Simulation summary

rev-vdW-DF2 gives ScB7P8 in Pmm2 an average volume per atom of 15.5 Å³ per atom.
Measurements on Sn (I41/amd) find a volume of 27.06 Å³/atom (298 K, diffraction). DFT (PBE) gives Sn (tin) in Pm-3m, no. 221 an average volume per atom of 29.3 Å³ per atom.
DFT (r2SCAN) predicts that beta-LiAl in Fd-3m has an average volume per atom of 15.9 Å³ per atom.
PET-OMat-S (machine-learned potential) gives Sn3GeSi2N8 in Pm (-0.75% uniaxial strain along [010]) an average volume per atom of 13.8 Å³ per atom.
When Mo (Im-3m) is measured, the volume is 15.57 Å³/atom (diffraction). DFT (LDA) gives Mo in Im-3m an average volume per atom of 15.1 Å³ per atom.
As measured, NbZn3 (Pm-3m) has a volume of 15.22 Å³/atom (diffraction). DFT (PBE) predicts that L12 NbZn3 in Pm-3m has an average volume per atom of 15.2 Å³ per atom.
Experimentally, unstrained Cu2ZnSnSe4 (I-42m) has a volume of 22.93 Å³/atom (diffraction). DFT (PBEsol) gives Cu2ZnSnSe4 (CZTSe) in I-42m, no. 121 (+0.5% equibiaxial strain in (100)) an average volume per atom of 22.8 Å³ per atom.
PET-MAD-S 1.6 (machine-learned potential) gives HfSnO4 in Cmmm an average volume per atom of 12.3 Å³ per atom.
DFT (PBEsol) predicts that Hf2TiO6 in I4/mmm, no. 139 (at 12 GPa) has an average volume per atom of 9.7 Å³ per atom.
DFT (r2SCAN) predicts that ordered Ga0.4Al0.6Sb in I-4m2, no. 119 has an average volume per atom of 29.3 Å³ per atom.
DFT (PBE) gives Li2IrFeO4 in R-3m, no. 166 (remark: doubtful: the run may have ended in a false, metastable or unconverged electronic or spin state) an average volume per atom of 9.4 Å³ per atom.
PET-OMat-S (machine-learned potential) predicts that In3Ga3As4Sb2 in P3m1, no. 156 has an average volume per atom of 28.9 Å³ per atom.
As measured, ZrPtGe (Pnma) at ambient pressure has a volume of 16.91 Å³/atom (295 K, diffraction). DFT (PBE) gives ZrPtGe in F-43m, no. 216 (at 6 GPa) an average volume per atom of 19.3 Å³ per atom.
DFT (PBEsol) predicts that CrW3C2N2 in Fmm2, no. 42 (+1.2% equibiaxial strain in (001)) has an average volume per atom of 9.8 Å³ per atom.
DFT (PBE) gives TiWO5 in I4mm, no. 107 an average volume per atom of 17.8 Å³ per atom.
PBE+U gives NaMnTi2F11 in C2/m, no. 12 an average volume per atom of 13.7 Å³ per atom.
DFT (LDA) gives Y3Sc5N8 in Cmm2, no. 35 an average volume per atom of 12.1 Å³ per atom.
Experimentally, MnO (Fm-3m) has a volume of 10.98 Å³/atom (diffraction). rigid-ion Morse (force field) predicts that MnO (manganese monoxide) in R-3m, no. 166 (remark: doubtful) has an average volume per atom of 10.9 Å³ per atom.
r2SCAN+D3(BJ)-ATM predicts that Nb4TiCN4 in R3m (at 5 GPa) has an average volume per atom of 10.4 Å³ per atom.
DFT (PBEsol) predicts that Cs2SnBr3I3 in R3m, no. 160 has an average volume per atom of 39.7 Å³ per atom.
PET-OMat-S+D3(BJ) (machine-learned potential) predicts that Cu2WS2Se2 in Fmm2, no. 42 (uniaxial [010] strain of +1.6%) has an average volume per atom of 21.5 Å³ per atom.
In experiments on NbN (Fm-3m) at ambient pressure, the volume is 10.50 Å³/atom (diffraction). DFT (r2SCAN) gives delta-niobium mononitride (at 10 GPa) an average volume per atom of 10.7 Å³ per atom.
DFT (PBE) gives IrMoO5 in Amm2, no. 38 (-0.8% equibiaxial strain in (001)) an average volume per atom of 13.1 Å³ per atom.
MACE-MPA-0 (machine-learned potential) predicts that Sn2LaNbO6 in P4/mmm, no. 123 has an average volume per atom of 16.4 Å³ per atom.
PBE+D3(BJ) gives NiO2 (nickel dioxide) in Cmcm, no. 63 an average volume per atom of 9.3 Å³ per atom.
MACE-MPA-0 (machine-learned potential) predicts that LuYSc2O6 in P4/mmm has an average volume per atom of 12.8 Å³ per atom.
In the lab, NbOCl3 (P-421m) shows a volume of 23.43 Å³/atom (diffraction). PET-OMat-S+D3(BJ) (machine-learned potential) gives NbOCl3 (niobium(V) oxychloride) in P-42_1m, no. 113 an average volume per atom of 23.4 Å³ per atom.
As measured, SiC (P63mc) has a volume of 10.34 Å³/atom (diffraction). PBE+D4 gives 2H-silicon carbide an average volume per atom of 10.3 Å³ per atom.
PET-OMAD-S (machine-learned potential) predicts that ordered Si0.5Ge0.25Sn0.25 in Pmm2, no. 25 has an average volume per atom of 23.9 Å³ per atom.
DFT (PBEsol) gives ordered GaSb0.25As0.75 in P-43m, no. 215 (uniaxial [110] strain of +1.5%) an average volume per atom of 24.3 Å³ per atom.
SevenNet-0 (machine-learned potential) predicts that TiMo7 in Im-3m has an average volume per atom of 15.9 Å³ per atom.
DFT (r2SCAN) gives elpasolite Cs2LiLaI6 an average volume per atom of 45.9 Å³ per atom.